Calculated properties

Crystal, Space group, System, Method, Remark, Result, expt.
antiperovskite Mn3HgN, -, -, r2SCAN, -, theoretical electronic band gap 0.00 eV, -
trigonal zirconium nitride, P-3m1, "wavelength: 633, thickness: 10", "PBEsol, from the optical spectrum", -, intraband plasma frequency 4.47 eV, "ZrN (Fm-3m): plasma energy = 8.08 eV (film, Drude-Lorentz fit to a published dielectric function)"
hexagonal CaZn2Al2Ge2, P-6m2, -, r2SCAN, -, E_f -0.30 eV per atom, -
tetragonal TlIn2S4, I-4, -, r2SCAN, the magnetic order is undecided, maximum local magnetic moment 0.05 μB; magnetization 0.02 T; magnitude of the spin polarization at the Fermi level 8 %; ferromagnetic stabilization energy relative to the lowest competing magnetic order 0.0 meV per magnetic atom, -
orthorhombic sulfuryl chloride, Fdd2, -, HSE06, -, theoretical electronic band gap 5.24 eV, -
orthorhombic K2SrBeI4Br2, Cmc21, -, r2SCAN, -, bulk modulus 13 GPa, -
HfW3O8, P3m1, -, r2SCAN, -, atomic volume 11.5 Å³/atom, -
Al2Ti2SiO9, C2/c, -, DD-RSH-CAM, -, theoretical electronic band gap 5.91 eV, -
rhombohedral TiNb2MoC4, R-3m, -, r2SCAN, -, atomic volume 10.8 Å³/atom, -
Ac2HPO2, Cmcm, -, "r2SCAN+D4 with the gap of HSE06, with independent particles", -, imaginary part of the film's refractive index at 193 nm 1.12; index of refraction of the film at 193 nm 2.53, -
monoclinic Na2InAlSn4, P21, "temperature: 900, bands: hse06, carriers: electrons, doping: 19", perturbation theory (r2SCAN), -, electronic relative permittivity ε_el provided to AMSET 19.5, -
tetragonal Ge2Si, P43212, -, HSEsol, -, atomic volume 19.3 Å³/atom, -